First-principles data

At the r2SCAN level, rhombohedral intermetallic Pt3Cu4 (R-3m, #166) shows a volume of 13.4 Å³/atom.
According to r2SCAN, hexagonal chromium germanide CrGe2 (P6222, #180) (no spin) has a formation energy from the elements of 0.25 eV per atom.
According to r2SCAN, tetragonal Ba2Gd5Sb3Te4 (I4/mmm, #139) has a shear modulus G of 29 GPa and a Young's modulus E of 72 GPa.
At the PBEsol level, the (01-13) facet of trigonal barium hafnium nitride BaHf2N3 (P-3m1, #164) shows a surface formation energy of 1.18 J m-2.
According to r2SCAN, rhombohedral gold hafnium oxide Au4Hf3O8 (R-3m, #166) has a shear modulus G of 39 GPa and a Young's modulus E of 105 GPa.
At the r2SCAN+U+rVV10 level, CuTcAsO7 (P-1) shows a shear modulus G of 34 GPa and a Young's modulus E of 85 GPa.
At the r2SCAN level, rhombohedral lutetium gold oxide LuAuO2 (R-3m, #166) shows a volume of 15.8 Å³/atom.
According to PBEsol ΔSCF, scaled to measurement, CsGdI4 (Pbcm) has an energy of the first 4f→5d absorption band of Ce³⁺ of 3.27 eV and a 5d-to-4f radiative transition energy of trivalent cerium of 3.06 eV.
At the r2SCAN level, orthorhombic Mo2NbTaTc2Ti (Pnma, #62) shows a volume of 15.8 Å³/atom.
At the r2SCAN level, orthorhombic barium titanium oxide BaTi2O5 (Pnma, #62) shows a density ρ of 4.61 g cm⁻³, an energy relative to competing phases of 107 meV atom⁻¹ and an E_coh of 6.49 eV per atom. Experiment gives BaTi2O5 (monoclinic, C2) a density of 5.2 g/cm³ (single crystal).
At the r2SCAN level, the (0001) facet of trigonal O3SbSc (P-31c, #163) shows an ionisation energy of 5.59 eV.
At the r2SCAN level, the (10-10) facet of trigonal Ge3Te5 (P-3m1, #164) shows an E_vac − E_F of 4.99 eV.
At the r2SCAN+rVV10 level, rhombohedral FHf2MgN3 (R-3m, #166) shows a formation energy from the elements of -2.19 eV per atom.
At the r2SCAN+rVV10 level, K2Pt2V2OS7 (Pmn21) shows a magnetic moment of 0.00 μB per atom.
At the r2SCAN level, the (015) surface of Na5NdO4 (Immm) shows a surface formation energy of 0.57 J m-2.
At the r2SCAN level, the (101) surface of PdCr2O6 (P42/mnm) shows a surface formation energy of 0.60 J m-2.
At the r2SCAN level, the (010) facet of orthorhombic Al2As2MgTe2Zn (Pmc21, #26) shows an ionisation energy of 5.36 eV.
According to HSE06, monoclinic strontium lead indium oxide SrPb2In2O8 (P21/m, #11) has a calculated electronic band gap of 1.24 eV.
According to r2SCAN, cubic scandium titanium nitride Sc2Ti6N7 (P4332, #212) has a volume of 10.6 Å³/atom.
At the r2SCAN+rVV10 level, hexagonal cesium scandium sulfide Cs2Sc18S21 (P-62m, #189) shows a volume of 20.1 Å³/atom.
According to r2SCAN+U, 6H-BaFeO3 (P63/mmc) (remark: the magnetic order is undecided) has a magnetic moment of 0.00 μB per atom. As measured, BaFeO3 (cubic perovskite, Pm-3m) has a saturation moment per atom of 0.7 μB (powder, in a saturating field, magnetisation).
According to r2SCAN+D4, a neutral vacancy on the Se sublattice (VSe) in trigonal Bi4GeSe7 (P-3m1, #164) has a change in net magnetic moment per vacancy of 0.00 μ_B.
At the r2SCAN level, CuMoO4-III (P-1, #2) shows a shear modulus G of 53 GPa and a Young's modulus E of 137 GPa.
At the r2SCAN level, monoclinic scandium osmium oxide Sc5Os2O12 (C2/m, #12) shows a compression modulus of 180 GPa.
According to r2SCAN, the (10-14) facet of rhombohedral intermetallic Au5Zn (R32, #155) has a surface formation energy of 0.83 J m-2.
According to r2SCAN, the (110) facet of chalcopyrite AlCuS2 has an ionisation energy of 5.65 eV.
At the r2SCAN level, cubic intermetallic YbNi4In (F-43m, #216) shows a compression modulus of 143 GPa.
At the r2SCAN+rVV10 level, monoclinic FeLaMgO6Sr (Cm, #8) shows a calculated electronic band gap of 1.24 eV.
At the r2SCAN level, the (210) facet of orthorhombic hafnium nickel germanide HfNiGe (Pnma, #62) (remark: on (210), nearest to Ni) shows an E_FS(CH4 dissociation, adjacent fragments, r²SCAN) of 0.05 eV.
At the r2SCAN level, the (10-2) facet of monoclinic BaFMgO4P (P21/c, #14) (remark: about 1.0 eV less on a face of like energy) shows a semi-local DFT ionization potential (IP) of 6.97 eV and an electron affinity (semilocal DFT) of 1.26 eV.
At the r2SCAN level, rhombohedral europium uranium sulfide EuUS2 (R-3m, #166) (remark: the magnetic order is undecided) shows a magnetic moment of 2.48 μB per atom.
At the r2SCAN level, the (0001) facet of rhombohedral scandium aluminum oxide ScAl7O12 (R3, #146) shows a surface formation energy of 1.67 J m-2.